At the HSE level, the (001) face of monoclinic SrGeN<sub>2</sub> (space group #14) (d<sub>slab</sub> = 7.9 Å) shows an EA of 1.47 eV. At the GGA-PBEsol level, a neutral iron-site vacancy (site 3 of 4) in rhombohedral MgSc<sub>3</sub>Fe<sub>8</sub> (space group #160) (supercell size: 36 atoms) shows a mean radial displacement of the defect's first coordination shell (positive outward) of 0.011 Å and a displacement d<sub>max</sub> of the most displaced host atom of 0.067 Å. According to LDA, orthorhombic MnFeNi<sub>5</sub>Ga (space group #38) has a calculated E<sub>gap</sub> of 0.00 eV. At the optPBE-vdW level, orthorhombic Mg<sub>2</sub>Zn<sub>6</sub>Se<sub>3</sub>STe<sub>4</sub> (space group #42) shows a volume of 27.2 Å^3/atom. According to vdW-DF, the (010) face of monoclinic Sc<sub>2</sub>Fe<sub>2</sub>CSn<sub>2</sub> (space group #12) (d<sub>slab</sub> = 5.1 Å) has an E<sub>vac</sub> − E<sub>F</sub> of 3.45 eV. At the GAM level, the (110) face of tetragonal PdNi<sub>2</sub>Zn<sub>3</sub> (space group #123) (d<sub>slab</sub> = 3.9 Å) (remark: doubtful) shows a DOS within ~0.2 eV of E<sub>F</sub> of 0.482 states/eV per atom. At the r²SCAN level, tetragonal PtB (space group #139) shows a volume of 13.7 Å^3/atom. Experimentally, PtB (P63/mmc) has a volume of 9.91 Å³/atom (diffraction). According to HSE, a gadolinium substitutional on radium in tetragonal Ra<sub>2</sub>VNbO<sub>6</sub> (space group #139) (site fraction 1/6) (remark: not the ground state) has a net spin magnetization integrated over the cell of 13.56 Bohr magnetons and a largest atomic spin magnetic moment of 7.007 Bohr magnetons. According to HSE, Bi substituting for Sb (next to 1 Al and 3 In) in InAlPSb (space group P3m1) (1 in 18) has a calculated largest gap near E<sub>F</sub> of 0.473 eV and a calculated energy gap between occupied and unoccupied states of 0.473 eV. At the GGA-PBEsol level, monoclinic SrPbTi<sub>6</sub>O<sub>14</sub> (space group #6) shows an orientationally averaged effective hole mass (harmonic average) of 1.798 m_0, a median energy of optical excitations of 5.861 eV and a mixing energy relative to PbTi<sub>3</sub>O<sub>7</sub> and SrTi<sub>3</sub>O<sub>7</sub> in the P21/m structure of -1.018 meV atom⁻¹. At the r2SCAN+D3(BJ)-ATM level, the (001) face of tetragonal VOF (space group #92) (d<sub>slab</sub> = 6.1 Å) shows an EA of 3.75 eV. At the GGA-PBEsol level, rhombohedral SrCa<sub>2</sub>Mg<sub>9</sub> (space group #166) shows a DOS within ~0.4 eV of E<sub>F</sub> of 0.621 states/eV per atom. At the TASK level, a neutral aluminum-site vacancy (next to 4 As) in trigonal GaAl<sub>3</sub>PAs<sub>3</sub> (space group #156) (supercell size: 32 atoms) (remark: doubtful: the moment doesn't fit the electron count, so bands are partly filled on this k-mesh) shows a calculated largest gap near E<sub>F</sub> of 1.729 eV and a calculated energy gap between occupied and unoccupied states of 0.000 eV. According to r2SCAN+D3(BJ)-ATM, a neutral selenium-site vacancy (site 3 of 3) in monoclinic Hf<sub>2</sub>Se<sub>3</sub>Te (space group #10) (24-atom simulation cell, with respect to the elemental phases) has a formation energy of 4.29 eV. At the HSE level, the (001) face of tetragonal IrCo<sub>8</sub> (space group #139) (d<sub>slab</sub> = 3.5 Å) (remark: doubtful: the cells may be in different spin or electronic states, so their differences needn't come from the stated change) shows a DOS within ~0.2 eV of E<sub>F</sub> of 0.178 states/eV per atom, a degree of spin polarisation around E<sub>F</sub> of -20.67 % and a largest atomic spin magnetic moment of 2.236 Bohr magnetons. According to r²SCAN, Mg3RhIn3 (space group P63/mmc) has a DOS within ~0.4 eV of E<sub>F</sub> of 0.355 states/eV per atom.